Computed values

trigonal ordered Hg0.5Zn0.5S in P3m1, no. 156 | PET-MAD-S 1.6 (machine-learned potential) | bulk elastic modulus 63 GPa
orthorhombic ordered Zr0.25Ti0.75O2 in C222, no. 21, Va_{Ti} (q = 0) (site 2 of 2), 36-site supercell | AM05 (remark: doubtful) | total spin moment m_s of the cell 3.999 μB
cubic SbO in Pm-3m, no. 221 | PBEsol | theoretical E_gap 0.00 eV
orthorhombic RhFeSc in Imma, no. 74 | LDA | magnetic moment per atom 0.67 μ_B/atom
Ga2TeSe in P-3m1, sheet, 4 layers | PBE+D3(BJ) | mean nearest-neighbour distance 2.512 angstrom | distance between the outermost atomic planes 29.17 angstrom | average interlayer spacing 8.048 angstrom
monoclinic AlIn2PAs2(010) surface in Cm, no. 8, 4.2 Å slab | HSE06@PBE | theoretical direct band gap 2.483 eV
orthorhombic Ti3CN2 in Cmmm, no. 65 | PET-MAD-S 1.6 (machine-learned potential) (remark: without LO-TO splitting) | highest phonon wavenumber at q = 0 (without LO–TO splitting) 612 cm⁻¹
Pb2SSe in P3m1, (11-20) surface, 4.2 Å film | PET-MAD-S 1.6 (machine-learned potential) | specific surface energy 0.22 J/m2
geikielite (TiMgO3), (0001) surface plane, 9.2 Å slab | BLYP | ionisation energy 5.80 eV
monoclinic GaIn2Al2P5 in Pm, no. 6, Va_{P} (q = 0) (site 8 of 10), 40 atoms per supercell, pure elements as reference | PBE | formation energy E_f 2.82 eV
hexagonal AlGaIn2O6 in P-6m2, no. 187 | r²SCAN | theoretical largest spacing between adjacent energy levels near the Fermi level 2.512 eV | theoretical E_gap (HOMO-LUMO) 2.512 eV
monoclinic Sn2ZrHfS8 in Pm, no. 6, nanosheet, 1L nanosheet | HSE06@PBE | theoretical E_gap 2.22 eV
ReMoW2SeS7, nanosheet | PBEsol | mean nearest-neighbour distance 2.398 angstrom | distance between the outermost atomic planes 3.287 angstrom | unit cell dimension a 3.179 angstrom | length of lattice vector b 10.91 angstrom | mean S–neighbor distance (3 nearest neighbors) 2.393 angstrom | mean Se–neighbor distance (3 nearest neighbors) 2.521 angstrom
wurtzite AlSb | PET-OMat-S (machine-learned potential) | volume per atom 30.2 Å^3/atom [measured: AlSb (F-43m): volume = 28.86 Å³/atom (diffraction)]
rhombohedral NbTi2Hf2N5 in R3m, no. 160, Hf_{Nb} (q = 0), 40 atoms per supercell, pure elements as reference | PBEsol | formation energy E_f -1.41 eV
monoclinic WNbN2Cl2 in Cm, no. 8, nanosheet, thickness of 2 layers | LDA | electronic density of states near the Fermi level (within about 0.2 eV) 0.295 states/eV per atom